r²SCAN predicts that In7Te10 (R32) (at 6 GPa) has an a of 14.20 Å, a c of 18.32 Å, a density of 6.477 g/cm3, a mean nearest-neighbor separation of 2.726 Å, a smallest first-neighbour distance of tellurium of 2.691 Å and a longest Te–neighbour distance in the first coordination sphere of 2.820 Å. In the lab, In7Te10 (R32) at ambient pressure shows a = 14.873, c = 18.91 Å (diffraction).
GGA-PBEsol gives rhombohedral Zn<sub>2</sub>Au<sub>4</sub>ScMg (No. 160) (ordered, space group R3m, 75% unlike pairs) an average DOS within approximately ±0.4 eV of the Fermi level of 0.361 states/eV per atom and a total energy with respect to the R-3m configuration with 100% unlike-atom pairs of 15.05 meV per atom.
DD-RSH-CAM gives monoclinic XeC<sub>2</sub>O<sub>4</sub>F<sub>2</sub> (No. 12) (under an applied pressure of 1.5 GPa) a calculated smallest direct gap of 7.750 eV.
vdW-DF-cx predicts that MgTi2C (R-3m) (+5.4% shear strain between [11-20] and [0001]) has an average DOS within approximately ±0.2 eV of the Fermi level of 0.472 states/eV per atom and a mean Fermi speed of 2.922 10⁵ m/s.
SevenNet-l3i5 (machine-learned potential) gives ZnPbO3 (R32) a shear modulus (VRH average) of 41.93 GPa, a Hill-averaged Young's modulus of 113.2 GPa, a second-order elastic constant C<sub>11</sub> of 206.0 GPa, a second-order elastic constant C<sub>12</sub> of 113.7 GPa, a second-order elastic constant C<sub>13</sub> of 83.84 GPa and a second-order elastic constant C<sub>33</sub> of 172.2 GPa.
optB86b-vdW predicts that triclinic C<sub>6</sub>H<sub>5</sub>ClN<sub>2</sub> (No. 2) (under an applied pressure of 6 GPa) has a calculated E<sub>gap</sub> of 2.05 eV.
r²SCAN gives trigonal GeSi<sub>10</sub>C<sub>5</sub> (No. 156) (under an applied pressure of 8 GPa) a mean atomic volume of 12.1 Å3/atom.
MS1 gives monoclinic barium dititanate (BaTi<sub>2</sub>O<sub>5</sub>) (No. 12) a calculated smallest direct gap of 2.879 eV.
rev-vdW-DF2 gives A15 Nb<sub>3</sub>Si (No. 223) (biaxially strained by -2.25% in the (001) plane) a calculated E<sub>gap</sub> of 0.00 eV. Experimentally, unstrained Nb3Si (Pm-3n) has a band gap of 0 eV (a metal, no gap).
SCAN+rVV10 predicts that CaMgCo2Si2 (P-3m1) has a maximum atom-resolved spin moment of 0.671 μ_B.
LDA gives trigonal NiPt<sub>2</sub>Ti<sub>3</sub>Si<sub>3</sub> (No. 156) (remark: doubtful: the result may have an error that comes from the set-up or the analysis) a m<sub>e</sub>* of 0.82 m_e.
MACE-MPA-0 (machine-learned potential) predicts that trigonal Zn<sub>4</sub>Hg<sub>3</sub>CdSe<sub>8</sub> (No. 156) has a mean atomic volume of 27.1 Å3/atom.